We ran EAM (force field) on the (111) surface of L12 AuPd3 (4.5 Å film) and found that its surface energy is 1.35 J/m2.
When AlBP2 [P-4m2] is calculated with WC, the cell volume per atom is 15.7 A^3/atom.
When the (001) surface of BC8 carbon (8.9 Å film, hydrogen-capped) is calculated with LDA, the ionization energy is 3.68 eV.
When CaZnO2 [Cmmm, #65] is calculated with GGA-PBEsol, the enthalpy of formation is -2.15 eV per atom.
We ran LDA on a 2D sheet of α-germanium monoselenide [Pnma, #62] (1 layer) and found that its EA is 3.56 eV. As measured, GeSe (Pnma) has an electron affinity of 4.27 eV (ionisation energy less the band gap).
We ran GGA-PBEsol on Ag2Ti2SiGe [Pmn21, #31] and found that its cell volume per atom is 15.8 A^3/atom.
We ran GGA-PBE on the (010) surface of In2Sn [C2/m] (6.7 Å film) and found that its work function is 3.97 eV.
We ran GGA-PBEsol on D019 Fe3Ga [P63/mmc] and found that its cell volume per atom is 11.5 A^3/atom. Measurements on Fe3Ga (Pm-3m) find a volume of 12.67 Å³/atom (diffraction).
When the (001) surface of AgCuSn [I4/mmm] (6.4 Å film) is calculated with GGA-PBEsol (remark: doubtful: the k-mesh, or the interpolation on it, may be too coarse), the D(E) averaged from about 0.2 eV below to about 0.2 eV above EF is 0.226 states/eV per atom.
We ran GGA-PBE on the (001) surface of cesium triiodide (CsI3) [Pnma, #62] (5.2 Å film) and found that its surface energy is 0.05 J/m2.
We ran MACE-MPA-0 (machine-learned potential) on the (001) surface of scandium tantalate (ScTaO4) [C2/m, #12] (6.5 Å film) and found that its surface energy is 0.61 J/m2.
When a 2D sheet of Zr2SnPtS8 [C2/m, #12] (2 layers) is calculated with LDA, the ionization energy is 6.62 eV.
When SnSi2 [I-4m2, #119] is calculated with LDA (remark: doubtful: it includes the strain energy of another functional's geometry), the enthalpy of formation is 0.14 eV per atom.
We ran GGA-PBEsol on the (0001) surface of D019 Ti3Sn (7.0 Å film) and found that its surface energy is 1.83 J/m2.
We ran MS2 on Ga3P2As [P3m1, #156] and found that its calculated direct gap Eg,dir is 1.907 eV.
When the (110) surface of indium(III) phosphide (InP) (16.6 Å film) is calculated with r²SCAN, the EA is 4.06 eV. When the (110) surface of InP (F-43m) is measured, the electron affinity is 4.4 eV ((110) face, derived from the photoelectric threshold).
When the (101) surface of L10-ordered MnGa (6.5 Å film) is calculated with GGA-PBE, the surface energy is 1.29 J/m2.
When the (001) surface of Ir2Al9 [P21/c, #14] (8.7 Å film) is calculated with RPBE, the work function is 4.25 eV.
When a (001) slab of MoNi (about 11 Å thick ({001} on the underlying tetragonal axes), with Mn for the outermost Mo) is calculated with WC, the net magnetic moment μ is 1.09 μ_B/atom.
When the (100) surface of aluminum thiophosphate (AlPS4) [I-4, #82] (11.1 Å film) is calculated with r²SCAN (remark: doubtful: it includes the strain energy of another functional's geometry), the surface energy is 0.40 J/m2.
We ran r²SCAN on a 2D sheet of WSTe (remark: doubtful) and found that its ionization energy is 5.84 eV.
We ran PET-OMat-S (machine-learned potential) on Li4AsVO6 [C2, #5] and found that its cell volume per atom is 9.0 A^3/atom.
We ran r²SCAN on the (100) surface of PtNiAl2 [I4/mmm, #139] (10.4 Å film) and found that its surface energy is 1.46 J/m2.
When the (11-20) surface of HfZr [P-6m2, #187] (6.3 Å film) is calculated with GGA-PBEsol, the surface energy is 1.94 J/m2.
We ran GGA-PBE on a neutral v_Si center (site 1 of 5) in GeSi5N8 [Pm, #6] (28-atom cell, from the pure elements) and found that its formation energy is 11.22 eV.
We ran GGA-PBE on a neutral Li interstitial in Sn3Si5 [P-43m] (32-atom cell, Sn-rich) and found that its formation energy is 0.12 eV.
We ran GGA-PBE on the (010) surface of BaLaBi [Imm2, #44] (7.8 Å film) and found that its surface energy is 0.44 J/m2.
We ran GGA-PBEsol on a Ge_P center in Al3PAs2 [P3m1, #156] (under +1.2% of biaxial strain in the (0001) plane ({111} on the underlying cubic axes), 1 in 4) (remark: doubtful) and found that its M_tot per cell is 0.202 Bohr magnetons and its maximum local spin moment is 0.034 Bohr magnetons.
We ran SevenNet-0 (machine-learned potential) on Sc3BIn [R-3m, #166] and found that its cell volume per atom is 20.8 A^3/atom. Experiment gives Sc3BIn (Pm-3m) a volume of 18.96 Å³/atom (diffraction).
We ran GGA-PBEsol on the (010) surface of palladium diselenide (PdSe2) [Pa-3, #205] (12.5 Å film) (remark: doubtful: it includes the strain energy of another functional's geometry) and found that its surface energy is 0.49 J/m2.
When Zr4Nb2CN5 [P3m1, #156] (far pair) is calculated with LDA (VWN), the D(E) averaged from about 0.4 eV below to about 0.4 eV above EF is 0.321 states/eV per atom.
When the (11-20) surface of MgZnSSe [P3m1] (10.1 Å film) is calculated with RPBE+D3, the EA is 3.42 eV.